Simulation summary

InB3N4 in P-43m, No. 215 (at 6 GPa) was studied in r²SCAN, where its lattice constant a equals 3.984 Å, its theoretical density equals 5.337 g/cc, its ⟨dNN⟩ equals 1.699 Å, its smallest first-neighbour distance of nitrogen equals 1.662 Å, its longest N bond length in the first coordination shell equals 1.662 Å and its ΔV/V equals -2.040 %.
stannite Cu2HgGeS4 in I-42m, No. 121 (-0.5% biaxial strain in the (110) plane) was studied in r²SCAN, where its lattice constant a equals 5.504 Å, its lattice parameter c equals 10.44 Å, its theoretical density equals 5.548 g/cc, its ⟨dNN⟩ equals 2.300 Å, its smallest first-neighbour distance of mercury equals 2.562 Å and its longest Hg bond length in the first coordination shell equals 2.565 Å. Experimentally, unstrained Cu2HgGeS4 (tetragonal, low-temperature modification, I-42m) has a density of 5.5339 g/cm³ (X-ray density). Experimentally, unstrained Cu2HgGeS4 (I-42m) has a = 5.49 Å.
Within GGA-PBEsol, Ba2TaSnO6 in P4/mmm, No. 123 is found to have a lattice constant a of 4.137 Å, a lattice parameter c of 8.397 Å, a theoretical density of 7.746 g/cc and a ⟨dNN⟩ of 2.204 Å.
SiSbTe3 in R-3 was studied in r2SCAN+D3(BJ), where its lattice constant a equals 7.199 Å, its lattice parameter c equals 21.63 Å, its theoretical density equals 5.465 g/cc, its ⟨dNN⟩ equals 2.592 Å and its avg. NN distance (Te) equals 2.521 Å. As measured, it has a = 7.167, c = 21.186 Å (single crystal, 293 K, single-crystal X-ray diffraction).
Within r²SCAN, LaCuZnGa2 in I-4m2 is found to have a lattice constant a of 4.296 Å, a lattice parameter c of 10.25 Å, a theoretical density of 7.148 g/cc and a ⟨dNN⟩ of 2.666 Å.
Within r2SCAN+D3(BJ), VTaCSe2 in P3m1, No. 156 is found to have a lattice constant a of 3.224 Å, a lattice parameter c of 8.870 Å, a theoretical density of 8.355 g/cc and a ⟨dNN⟩ of 2.310 Å.
InAl2PSb2 in Imm2, No. 44 was studied in HSE06, where its lattice constant a equals 4.302 Å, its b-axis lattice constant equals 12.78 Å, its lattice parameter c equals 6.069 Å, its theoretical density equals 4.410 g/cc, its ⟨dNN⟩ equals 2.503 Å and its average distance from In to its 4 nearest neighbors equals 2.708 Å.
Within r²SCAN, TiNiGe in Pnma, No. 62 is found to have a lattice constant a of 6.233 Å, a b-axis lattice constant of 3.724 Å, a lattice parameter c of 7.097 Å, a theoretical density of 7.225 g/cc and a ⟨dNN⟩ of 2.437 Å. Measurements on it find a = 6.244, b = 3.747, c = 7.147 Å (powder, experimental cell quoted from ICSD 53862, on the paper's own axes) and a density of 7.11 g/cm³ (NiTiSi type, 293 K, X-ray density, X-ray diffraction).
Hf2Zr3Zn in P4/mmm, No. 123 was studied in r²SCAN, where its lattice constant a equals 3.216 Å, its lattice parameter c equals 12.49 Å, its theoretical density equals 8.943 g/cc and its ⟨dNN⟩ equals 3.039 Å.
GeF4 in I-43m, No. 217 (at 6 GPa) was studied in r2SCAN+D3(BJ), where its lattice constant a equals 4.954 Å, its theoretical density equals 4.061 g/cc, its ⟨dNN⟩ equals 1.686 Å and its mean bond length between the Ge site and its 4 nearest neighbours equals 1.686 Å. Measurements on GeF4 (phase not stated) at ambient pressure find a density of 3.148 g/cm³ (78 K).
Within r²SCAN, MgZn2Se2Te in Imm2, No. 44 is found to have a lattice constant a of 4.163 Å, a b-axis lattice constant of 12.64 Å, a lattice parameter c of 5.903 Å, a theoretical density of 4.710 g/cc and a ⟨dNN⟩ of 2.507 Å.
Within r2SCAN+rVV10, WTe2 in R3m, No. 160 (+3% biaxial strain in the (0001) plane) is found to have a lattice constant a of 3.655 Å, a lattice parameter c of 21.06 Å, a theoretical density of 8.977 g/cc, a ⟨dNN⟩ of 2.747 Å, a smallest first-neighbour distance of tungsten of 2.747 Å and a longest W bond length in the first coordination shell of 2.748 Å. As measured, unstrained WTe2 (Pmn21) has a density of 9.43 g/cm³.
GeSi3C3Sn in Cm (+0.5% biaxial strain in the (010) plane) was studied in r²SCAN, where its lattice constant a equals 6.822 Å, its b-axis lattice constant equals 6.857 Å, its lattice parameter c equals 5.796 Å, its theoretical density equals 4.634 g/cc, its ⟨dNN⟩ equals 2.003 Å and its smallest first-neighbour distance of germanium equals 2.259 Å.
Within r²SCAN, CuGaW2O6 in R3, No. 146 (+0.8% biaxial strain in the (0001) plane) is found to have a lattice constant a of 4.887 Å, a lattice parameter c of 15.27 Å, a theoretical density of 9.417 g/cc, a ⟨dNN⟩ of 1.965 Å, a smallest first-neighbour distance of tungsten of 2.038 Å and a longest W bond length in the first coordination shell of 2.091 Å.
In3AlAs2Sb2 in Fmm2, No. 42 was studied in r²SCAN, where its lattice constant a equals 8.784 Å, its b-axis lattice constant equals 8.833 Å, its lattice parameter c equals 12.45 Å, its theoretical density equals 5.257 g/cc and its ⟨dNN⟩ equals 2.607 Å.
BeZnS2 in P-4m2, No. 115 (-1.5% uniaxial strain along [001]) was studied in r²SCAN, where its lattice constant a equals 3.628 Å, its lattice parameter c equals 5.108 Å, its theoretical density equals 3.420 g/cc, its ⟨dNN⟩ equals 2.181 Å, its smallest first-neighbour distance of beryllium equals 2.141 Å and its longest Be bond length in the first coordination shell equals 2.141 Å.
Within r²SCAN, Ca2ThS4 in Cmmm is found to have a lattice constant a of 8.029 Å, a b-axis lattice constant of 11.59 Å, a lattice parameter c of 4.140 Å, a theoretical density of 3.797 g/cc, a ⟨dNN⟩ of 2.812 Å and a smallest first-neighbour distance of thorium of 2.782 Å.
SrAgO2 in C2/m (+1.2% uniaxial strain along [001]) was studied in r²SCAN, where its lattice constant a equals 7.190 Å, its b-axis lattice constant equals 9.502 Å, its lattice parameter c equals 3.630 Å, its theoretical density equals 6.094 g/cc, its ⟨dNN⟩ equals 2.172 Å and its smallest first-neighbour distance of silver equals 2.053 Å.
Within r²SCAN, MnOsAl in P4/nmm, No. 129 is found to have a lattice constant a of 2.833 Å, a lattice parameter c of 9.362 Å, a theoretical density of 12.03 g/cc, a ⟨dNN⟩ of 2.496 Å, a smallest first-neighbour distance of aluminum of 2.491 Å and a longest Al bond length in the first coordination shell of 2.833 Å.
LaLuO3 in Pnma was studied in HSE06, where its lattice constant a equals 6.010 Å, its b-axis lattice constant equals 8.399 Å, its lattice parameter c equals 5.812 Å, its theoretical density equals 8.191 g/cc and its ⟨dNN⟩ equals 2.242 Å.
Within r²SCAN, Al3PAs2 in P3m1 (+2% uniaxial strain along [1-100]) is found to have a lattice constant a of 4.019 Å, a lattice parameter c of 9.679 Å, a theoretical density of 3.253 g/cc, a ⟨dNN⟩ of 2.416 Å, a smallest first-neighbour distance of arsenic of 2.446 Å and a longest As bond length in the first coordination shell of 2.460 Å.
NiCu3Al2 in Cmmm, No. 65 was studied in r²SCAN, where its lattice constant a equals 3.818 Å, its b-axis lattice constant equals 11.15 Å, its lattice parameter c equals 3.409 Å, its theoretical density equals 6.941 g/cc and its ⟨dNN⟩ equals 2.482 Å.
β-Sn was studied in GGA-PBEsol (remark: doubtful: the k-mesh, or the interpolation on it, may be too coarse), where its lattice constant a equals 5.807 Å and its lattice parameter c equals 3.192 Å. When it is measured, a = 5.832, c = 3.181 Å (white tin, tetragonal).
BeAg2GeS4 in I-4, No. 82 was studied in r²SCAN, where its lattice constant a equals 5.667 Å, its lattice parameter c equals 9.842 Å, its theoretical density equals 4.472 g/cc, its ⟨dNN⟩ equals 2.241 Å, its smallest first-neighbour distance of sulfur equals 2.116 Å and its longest S bond length in the first coordination shell equals 2.559 Å.